TiNiCl6 (space group R3, No. 146), ε_biax = -1.5% in the (0001) plane
functional: revPBE
largest atomic spin magnetic moment: 1.417 μB

SnSi3Ge4 (space group P-43m)
functional: SevenNet-0 (machine-learned potential)
remark: without LO-TO splitting
highest-frequency Γ mode without LO–TO splitting: 331 cm^-1

Ge3As4 (space group P-43m)
functional: PET-OMat-S (machine-learned potential)
G_H: 28.13 GPa
VRH Young's modulus: 68.86 GPa
C11: 66.91 GPa
C12: 28.86 GPa
C44: 36.57 GPa
Poisson's ratio (Hill): 0.224

MgCdBaTeO6 (space group F-43m, No. 216)
functional: HSE06@PBE
calculated E_gap: 1.85 eV

ScLaO3 (space group P3m1, No. 156), using the LaYO3 cell parameters
functional: AM05
calculated minimum direct energy gap: 3.556 eV
lab value: unstrained ScLaO3 (Pnma): band gap 6.0 eV (onset of optical conductivity)

TiO2 (space group P42/nmc, No. 137)
functional: DFT (PBEsol)
formation enthalpy: -3.02 eV/atom
lab value: TiO2 (phase not stated): formation enthalpy -226 kcal/mol (298 K)

AgPtRu2 (space group P3m1, No. 156)
functional: DFT (PBEsol)
D(E) averaged from about 0.4 eV below to about 0.4 eV above E_F: 0.683 states/eV per atom

Mo2WTaS8 (space group Imm2, No. 44), ε_biax = +1.2% in the (010) plane
functional: r2SCAN+D3(BJ)
longest Ta bond length in the first coordination shell: 2.459 Å
perpendicular strain ε_⊥ along the (010) normal: -0.348 %

NiP2SnSe6 (space group C2, No. 5)
functional: r2SCAN+rVV10
remark: doubtful: so small a gap may close between the k-points
calculated E_gap: 0.10 eV

ordered NaTa0.5Nb0.5O3 (space group R3, No. 146), ε_biax = +1% in the (0001) plane
functional: MACE-MPA-0 (machine-learned potential)
V/N: 12.6 Å3/atom

PbLi4Se2I2 (space group P4/mmm, No. 123), uniaxially strained by +2.4% along [100]
functional: HSE06@PBE
calculated minimum direct energy gap: 1.366 eV

RhCo (space group Pm-3m)
functional: DFT (PBEsol)
net magnetization: 1.52 μB per atom

NiPt2CoSi4 (space group Pm, No. 6), ε_biax = +0.5% in the (001) plane
functional: DFT (PBE)
V/N: 13.7 Å3/atom

GeS, 2D slab
functional: MACE-MPA-0 (machine-learned potential)
remark: without LO-TO splitting
highest-frequency Γ mode without LO–TO splitting: 303 cm^-1

MoReS3Se (space group P3m1, No. 156)
functional: optB88-vdW
D(E) averaged from about 0.2 eV below to about 0.2 eV above E_F: 0.507 states/eV per atom

Ge3Si13 (space group Pm)
functional: DFT (PBE)
shortest Ge–X distance (X in the first shell): 2.404 Å
longest Ge bond length in the first coordination shell: 2.433 Å